| Crystal | Space group | System | Method | Remark | Theoretical smallest direct gap [eV] | measured |
|---|---|---|---|---|---|---|
| SnSiSSe3 | - | atomically thin sheet, constrained to the SnGeSSe3 lattice | HSE06 | - | 1.192 | - |
| YGaAl2N4 | Cm, no. 8 | - | HSE06@PBE | - | 3.925 | - |
| LaCl3 | P63/m | on the lattice of LaBr3 | PBE0 | - | 6.214 | LaCl3 (hexagonal, P63/m): band gap 7.0 eV (single crystal, Ce-doped) |
| Ga5Al3Se8 | P3m1 | - | HSE06@PBE | - | 1.973 | - |
| GaAl2AsSb2 | Pm, no. 6 | +1.5% shear, axes [010] and [100] | GW (G₀W₀@PBEsol) | - | 1.000 | - |
| TaNbCl8 | P422, no. 89 | - | r²SCAN | doubtful: the gap is so narrow that the bands may be crossed or inverted | 0.280 | - |
| Sb2SSeTe | - | sheet, +1.5% biaxial strain in its plane | GGA-PBE | doubtful | 1.107 | - |
| Nb2O5 | P2/m, no. 10 | - | PBE0@PBE | - | 4.930 | Nb2O5 (orthorhombic, Pbam): band gap 3.5 eV |
| Si5C4Ge | I-4, no. 82 | biaxially strained by +1% in the (001) plane | HSE06@PBE | - | 1.934 | - |
| calcite-type VBO3 | - | magnetic moments reversed on every other (0001) plane | r²SCAN | - | 1.196 | - |
| GaAlSb2 | P3m1 | - | r²SCAN | - | 0.490 | - |
| MnAlF5 | Cmcm | spins alternating (001) planes | mBJ | - | 5.662 | - |
| 2H-SnS2 | P-3m1, no. 164 | - | PBE+D3(BJ) | - | 1.721 | smallest direct gap 2.88 eV (optical measurement) |
| cubic Cs3Sb | Fm-3m | - | PBE0 | - | 2.315 | Cs3Sb (alloy, Fd-3m): band gap 1.6 eV (300 K) |
| MgZn7O8 | Pm, no. 6 | - | HSE06@PBE | - | 2.819 | - |
| zinc-blende ScN | F-43m | - | GW (G₀W₀@LDA) | - | 3.583 | ScN (rock-salt, Fm-3m): smallest direct gap 2.1 eV |
| Sb2SSeI2 | Pmn21, no. 31 | - | HSE06@PBE | - | 2.144 | - |
| Cu2GaAlO4 | P-3m1, no. 164 | - | MS2 | - | 2.373 | - |
| β-Li3Sb | - | - | vdW-DF-C09 | - | 2.307 | Li3Sb (Fm-3m): smallest direct gap 3.1 eV (film, optical) |
| PbCdSe2 | R-3m, no. 166 | biaxially strained by -1.5% in the (0001) plane | GGA-PBEsol | doubtful: the gap is so narrow that the bands may be crossed or inverted | 0.597 | - |
| 2H-AlN | - | - | LAK | - | 5.360 | band gap 6.2 eV (2H, 300 K) |
| Sc2AlN3 | Immm | +3% biaxial strain in the (001) plane, other dimensions held | LDA | - | 1.595 | - |
| rock salt SnTe | - | - | HSE06 | - | 0.236 | band gap 0.3 eV (NaCl type) |
| NaLiNb2O6 | R3, no. 146 | biaxially strained by -2.4% in the (0001) plane | HSE06@PBE | - | 5.204 | - |